Simulation summary

Calculations on Be$_2$Si$_2$P$_3$Sb (C2, no. 5) with GGA-PBEsol yield a volume per atom of 18.2 A^3/atom. With r2SCAN+D3(BJ)-ATM, we obtain for ScAuIn5 (P4/mmm) (-2% uniaxial strain along [001]) a density of states within about 0.2 eV of the Fermi energy of 0.407 states/eV per atom, a ΔE vs. the undeformed cell of 1.880 meV atom⁻¹ and an axial stress under uniaxial loading (tensile positive) of -1.494 GPa. Calculations on Fe$_2$CoSi (Fm-3m, no. 225) with GGA-PBEsol yield a density of states within about 0.2 eV of the Fermi energy of 1.168 states/eV per atom, an average band velocity magnitude at E$_F$ of 2.077 10⁵ m/s, a spin polarisation of the electronic states near the Fermi level of -66.49 %, an elastic stiffness c11 of 278.7 GPa, an elastic stiffness c12 of 232.4 GPa and an elastic stiffness c44 of 130.5 GPa. With CHGNet 0.3.0 (machine-learned potential), we obtain for Ni$_7$Co$_2$MoW$_2$ (C2/m, no. 12) (under biaxial strain of -4.5% in the (010) plane, other dimensions fixed) a ΔE vs. the undeformed cell of 87.90 meV atom⁻¹ and an average in-plane stress (tensile positive) of -29.97 GPa. Calculations on In$_4$RhLa$_2$Si$_2$ (I4/mmm, no. 139) with r2SCAN+rVV10 yield a density of states within about 0.2 eV of the Fermi energy of 0.418 states/eV per atom. Calculations on NiRu$_4$Si$_5$ (C2/m, no. 12) with GGA-PBEsol yield a lowest optical-branch frequency at the BZ center (negative for an imaginary mode) of 84.65 cm⁻¹. Calculations on ZnCu$_2$GeS$_4$ (Ama2, no. 40) with DFT-LDA (remark: doubtful: it includes the strain energy of another functional's geometry) yield an enthalpy of formation of -0.53 eV atom⁻¹. Calculations on CdCu$_2$GeTe$_4$ (Ama2, no. 40) with SOGGA11 (remark: doubtful: it includes the strain energy of another functional's geometry) yield an enthalpy of formation of -0.09 eV atom⁻¹. With DFT-LDA, we obtain for ZnBaSi (P6$_3$/mmc, no. 194) an elastic stiffness c33 of 85.10 GPa, an elastic stiffness c44 of 35.83 GPa, a Poisson's ratio (Voigt–Reuss–Hill average) of 0.225, a longitudinal wave velocity of the polycrystalline aggregate of 4.501 km/s, a S-wave velocity of the polycrystalline material of 2.682 km/s and a Debye temperature from elastic constants of 301.5 K. Calculations on Mn$_3$P (Cmcm, no. 63) (uniaxial ε_[010] = -2.4%, ε$_⊥$ = 0) with GGA-PBEsol yield a net magnetization of 0.31 μB per atom. With r²SCAN, we obtain for Al$_5$Cu$_2$ (R-3m, no. 166) ((0001)-plane biaxial strain: -0.8%) a volume per atom of 14.3 A^3/atom. Calculations on HgS (P6$_3$/mmc, no. 194) with r2SCAN+D3(BJ) yield a volume per atom of 21.3 A^3/atom. In experiments on HgS (F-43m), the volume is 25.05 Å³/atom (diffraction). With GGA-PBEsol, we obtain for Hf5MoC4N2 (C2/m) (on the lattice of Hf5ZrC4N2) a density of states within about 0.4 eV of the Fermi energy of 0.273 states/eV per atom. With vdW-DF, we obtain for NbVBr6 (Fm-3m) (at 3 GPa) a calculated energy gap of 0.00 eV. With GGA-PBEsol, we obtain for PtCo$_2$V$_3$ (P4/mmm, no. 123) a density of states within about 0.2 eV of the Fermi energy of 1.091 states/eV per atom, an elastic stiffness c11 of 460.7 GPa, an elastic stiffness c12 of 129.7 GPa, an elastic stiffness c13 of 183.3 GPa and an elastic stiffness c44 of 133.6 GPa. Calculations on FeLiBr$_2$I$_2$ (C2, no. 5) ((001)-plane biaxial strain: +0.75%) with rSCAN yield a highest spin moment of any atom of 3.716 μ_B.